Simulation summary

Within rigid-ion Morse (force field), LiNbO3-type TiMgO₃ (space group R3c) is found to have a C44 of 97.93 GPa, a Poisson's ratio (Hill) of 0.274, a vL (polycrystal) of 9.265 km/s, a transverse acoustic velocity vT in polycrystalline form of 5.170 km/s and a Debye temperature from elastic wave velocities of 788.0 K. As measured, TiMgO3 (R-3) has a Debye temperature of 687 K (from elastic constants, from the density and sound velocities measured by Liebermann). As measured, TiMgO3 (ilmenite structure, R-3) has a longitudinal speed of sound of 8.38 km/s (polycrystal) and a transverse speed of sound of 4.49 km/s (polycrystal).
Ca₄N₂ClI (space group P6̄m2) was studied in MACE-MPA-0+D3(BJ) (machine-learned potential), where its C44 equals 28.64 GPa, its Poisson's ratio (Hill) equals 0.244, its vL (polycrystal) equals 5.409 km/s, its transverse acoustic velocity vT in polycrystalline form equals 3.149 km/s and its Debye temperature from elastic wave velocities equals 380.9 K.
InGa2Al2As5 (space group R3m) was studied in PET-OMat-S (machine-learned potential), where its C44 equals 30.79 GPa, its Poisson's ratio (Hill) equals 0.255, its empirical Vickers hardness estimate equals 5.244 GPa, its vL (polycrystal) equals 4.810 km/s, its transverse acoustic velocity vT in polycrystalline form equals 2.757 km/s and its Debye temperature from elastic wave velocities equals 312.6 K.
Within PET-MAD-S 1.6 (machine-learned potential), In₂AgAsTe₂ (space group I4̄m2) is found to have a C44 of 21.57 GPa, a Poisson's ratio (Hill) of 0.344, a vL (polycrystal) of 3.396 km/s, a transverse acoustic velocity vT in polycrystalline form of 1.654 km/s and a Debye temperature from elastic wave velocities of 174.3 K.
Within PET-MAD-S 1.6 (machine-learned potential), AlGaAg₂O₄ (space group P3̄m1) is found to have a C44 of 15.37 GPa and a Poisson's ratio (Hill) of 0.346.
Cd₃Mg₂S₄Se (space group R3m) was studied in MACE-MPA-0 (machine-learned potential), where its C44 equals 12.59 GPa, its Poisson's ratio (Hill) equals 0.363, its vL (polycrystal) equals 4.288 km/s, its transverse acoustic velocity vT in polycrystalline form equals 1.989 km/s and its Debye temperature from elastic wave velocities equals 225.6 K.
MgCrTeO6 (space group P312) was studied in SevenNet-l3i5 (machine-learned potential), where its C44 equals 26.16 GPa, its Poisson's ratio (Hill) equals 0.365, its vL (polycrystal) equals 5.460 km/s, its transverse acoustic velocity vT in polycrystalline form equals 2.518 km/s and its Debye temperature from elastic wave velocities equals 375.6 K.
AgNbTa (space group P4/nmm) was studied in PET-MAD-S 1.6 (machine-learned potential), where its C44 equals 49.73 GPa, its Poisson's ratio (Hill) equals 0.376, its vL (polycrystal) equals 3.904 km/s, its transverse acoustic velocity vT in polycrystalline form equals 1.739 km/s and its Debye temperature from elastic wave velocities equals 224.0 K.